PtCu₅ (Cmmm, #65), at 5 gigapascals by DFT (r2SCAN) → mean atomic volume 11.8 A^3/atom
ScTaO₄ (Cmmm, #65) by DFT (PBEsol) → mean atomic volume 11.8 A^3/atom
Na₃GaI₄ (I4/mmm, #139), uniaxially strained by -1.5% along [110] by AM05 → mean atomic volume 34.5 A^3/atom
Au₅Sn (R32, #155), (0001) plane strained biaxially by +1.5% by DFT (r2SCAN) → mean atomic volume 18.6 A^3/atom [observed: unstrained Au5Sn (R32): volume 17.88 Å³/atom (diffraction)]